DFT results

Cu2InAlO4 (P2/m), +0.5% biaxial strain in the (100) plane
functional: SevenNet-l3i5 (machine-learned potential)
mean atomic volume: 12.2 Å3/atom

ilmenite-type MgSnO3 (R-3)
functional: rigid-ion Morse (force field)
mean atomic volume: 11.5 Å3/atom

SrSnHf2O6 (R3)
functional: PBEsol
mean atomic volume: 15.2 Å3/atom

Al<sub>2</sub>Rh<sub>3</sub>Pt<sub>3</sub> (Pmmm, #47)
functional: r²SCAN
mean atomic volume: 14.2 Å3/atom

C4Cl3CoO4Ge (R3)
functional: PET-OMAD-S+D3(BJ) (machine-learned potential)
mean atomic volume: 18.8 Å3/atom

VPd3 (P63/mmc), +1.5% biaxial strain in the (0001) plane
functional: rVV10
mean atomic volume: 15.3 Å3/atom
experiment: unstrained VPd3 (I4/mmm): volume 14.34 Å³/atom (diffraction)

La2Fe2Ag (Cmmm)
functional: PBEsol
mean atomic volume: 21.0 Å3/atom

Fe<sub>5</sub>Ge<sub>2</sub> (Ibam, #72), -2% biaxial strain in the (001) plane
functional: PBEsol
mean atomic volume: 11.7 Å3/atom

theta-Al2Cu (I4/mcm), +2.4% biaxial strain in the (100) plane
functional: PBEsol
mean atomic volume: 14.8 Å3/atom
experiment: unstrained Al2Cu (I4/mcm): volume 14.96 Å³/atom (diffraction)

InAgSe<sub>2</sub> (P4<sub>2</sub>/m, #84), -0.5% uniaxial strain along [100]
functional: r²SCAN
mean atomic volume: 33.5 Å3/atom
experiment: unstrained InAgSe2 (I-42d): volume 27.27 Å³/atom (diffraction)

Nb11Ta (Cmmm), at 3 GPa
functional: PBEsol
mean atomic volume: 17.3 Å3/atom

RhOsLa<sub>2</sub>Si<sub>4</sub> (Amm2, #38), +2% uniaxial strain along [100]
functional: r²SCAN
mean atomic volume: 19.2 Å3/atom

orthorhombic MgSiN2 (Pna21), -0.8% uniaxial strain along [001]
functional: r²SCAN
mean atomic volume: 10.5 Å3/atom

TiCu<sub>2</sub>Rb<sub>2</sub>S<sub>4</sub> (P4<sub>2</sub>/mcm, #132), +0.5% biaxial strain in the (001) plane
functional: PET-OMat-S (machine-learned potential)
mean atomic volume: 23.7 Å3/atom
experiment: unstrained TiCu2Rb2S4 (P42/mcm): volume 22.95 Å³/atom (153 K, diffraction)

PtW<sub>3</sub> (Pm-3n, #223)
functional: HSE06
mean atomic volume: 15.6 Å3/atom

Cu<sub>5</sub>NiCo<sub>4</sub> (Cm, #8), -1.2% biaxial strain in the (100) plane
functional: EAM (force field)
mean atomic volume: 11.3 Å3/atom

Sn<sub>2</sub>PdCa (Cmcm, #63), at 2 GPa
functional: PBEsol
mean atomic volume: 22.0 Å3/atom

HgTe (P6<sub>3</sub>/mmc, #194)
functional: SevenNet-0 (machine-learned potential)
mean atomic volume: 35.0 Å3/atom
experiment: HgTe (F-43m): volume 33.85 Å³/atom (diffraction)

RuCr<sub>3</sub>Nb<sub>2</sub> (R-3m, #166)
functional: MACE-MPA-0 (machine-learned potential)
mean atomic volume: 14.4 Å3/atom

NaMnSb2 (P4/nmm)
functional: r²SCAN
mean atomic volume: 26.8 Å3/atom

Pd<sub>2</sub>RhIr<sub>5</sub>Zr<sub>8</sub> (Cm, #8)
functional: PBEsol
mean atomic volume: 18.0 Å3/atom

Mn<sub>3</sub>LaO<sub>4</sub> (Pm-3n, #223)
functional: HSEsol
mean atomic volume: 12.9 Å3/atom

Hf6CSb (R-3)
functional: MACE-MPA-0 (machine-learned potential)
mean atomic volume: 19.8 Å3/atom

ordered InGaS<sub>0.5</sub>Te<sub>2.5</sub> (Cm, #8), +1.5% biaxial strain in the (100) plane
functional: r²SCAN
mean atomic volume: 33.8 Å3/atom